Simulation summary

1. zinc-blende Si0.5Ge0.5: PET-MAD-S 1.6 (machine-learned potential) arithmetic mean of the Voigt and Reuss shear moduli 47.42 GPa, modulus of elasticity (Hill average) 118.3 GPa, relative energy E_rel (reference: P3m1 structure) -6.31 meV atom⁻¹
2. Rh2O3(II)-type gallium sesquioxide, +2.4% isotropic strain within the (001) plane: DFT-PBEsol E(ε) − E(0) 12.67 meV atom⁻¹, average in-plane stress (tensile positive) 8.838 GPa
3. tetragonal CuCaF4 [I4/mcm, no. 140], lattice fixed to that of CaFeF4: DFT-PBEsol magnetic moment per atom 0.17 μ_B/atom
4. wurtzite AlN [P63mc], -1.6% biaxial strain in the (10-10) plane: DFT-PBEsol static dielectric constant κ 8.5; vs observed: unstrained AlN (P63mc): static permittivity 8.8 (298 K)
5. tetragonal CuAuY2Sb4 [P-4m2, no. 115], +1% isotropic strain within the (001) plane: DFT-PBEsol mean atomic volume 22.8 Å3/atom
6. orthorhombic Al2ScLa3O9 [Cmmm, no. 65]: MACE-MPA-0 (machine-learned potential) mean atomic volume 11.9 Å3/atom
7. AsSbSTe2, 2D form: PW91 ionization energy 4.77 eV
8. monoclinic ordered MoS1.75Se0.25 [Cm, no. 8]: DFT-PBEsol (remark: doubtful) me* 0.56 m_e
9. cubic HgY [Pm-3m, no. 221]: DFT-PBEsol volumetric mass density 9.759 g/cm^3, mean NN distance 3.175 Å, a-axis length 3.666 Å, average nearest-neighbor distance at the 8-coordinate Y site 3.175 Å; vs observed: a = 3.68 Å (diffraction)
10. trigonal magnesium germanium nitride (MgGeN2) [P3m1, no. 156], +2.25% [1-100]/[0001] shear strain: GW (G0W0 from PBE) calculated energy band gap 1.27 eV; vs observed: MgGeN2 (Pna21): band gap 4.28 eV (film, optical transmittance)
11. LaCuHf2O6 [P4/mmm]: DFT-PBE calculated minimum direct band gap 1.189 eV
12. rutile (titanium(IV) oxide), +1.5% isotropic strain within the (100) plane: DFT (LDA) E(ε) − E(0) 4.355 meV atom⁻¹, average in-plane stress (tensile positive) 4.794 GPa
13. CrAsSe4, 2D form: DFT-PBEsol a-axis length 3.415 Å, lattice parameter b 6.350 Å, mean NN distance 2.470 Å, thickness excluding van der Waals radii 2.966 Å, shortest Cr–neighbor distance in the first coordination shell 2.446 Å, longest Cr bond length in the first coordination shell 2.460 Å
14. Cr3Si-type Nb3Si, pressure: 6 GPa: DFT-r2SCAN mean atomic volume 16.0 Å3/atom; vs observed: Nb3Si (Pm-3m) at ambient pressure: volume 18.79 Å³/atom (diffraction)
15. Ir3NiSi4 [R3], on the lattice of Co3NiSi4: DFT-PBE density of electronic states g(E) within roughly 0.2 eV on either side of the Fermi level 0.251 states/eV per atom
16. monoclinic SnPI [Cm, no. 8], +1.12% [010]/[001] shear strain: DFT-PBEsol mean NN distance 2.695 Å, shortest Sn–neighbor distance in the first coordination shell 2.524 Å, longest Sn bond length in the first coordination shell 2.615 Å
17. skutterudite iridium triantimonide: LAK calculated energy band gap 0.30 eV
18. w-BN [P63mc], +1% uniaxial strain along [0001]: DFT-r2SCAN E(ε) − E(0) 1.894 meV atom⁻¹, tension-positive uniaxial stress 10.18 GPa
19. cubic barium metatitanate (BaTiO3) [Pm-3m, no. 221], lattice fixed to that of SrTiO3: DFT-r2SCAN calculated energy band gap 2.34 eV; vs observed: unstrained BaTiO3 (Pm-3m): band gap 3.41 eV (thermal gap from high-temperature equilibrium conductivity (above 600 C), conductivity minimum vs PO2)
20. alpha-trizinc divanadate: SevenNet-0+D3(BJ) (machine-learned potential) mean atomic volume 11.4 Å3/atom
21. Pb5STe4 [I4/mmm], +3% uniaxial strain along [100]: PET-OMAD-S (machine-learned potential) E(ε) − E(0) 2.903 meV atom⁻¹, tension-positive uniaxial stress 0.973 GPa
22. rhombohedral YLa5O9 [R3, no. 146]: DFT (LDA) (remark: doubtful: it includes the strain energy of another functional's geometry) formation energy -3.75 eV per atom
23. ordered GaSe0.75S0.25, 2D form, ε_biax = -1% in plane: DFT-PBEsol mean NN distance 2.399 Å, thickness excluding van der Waals radii 4.896 Å, shortest S–neighbor distance in the first coordination shell 2.352 Å, longest S bond length in the first coordination shell 2.352 Å
24. CeFeIrP2 [I-4m2], on the lattice of CeFeCoP2: DFT-PBE (remark: doubtful) density of electronic states g(E) within roughly 0.2 eV on either side of the Fermi level 1.128 states/eV per atom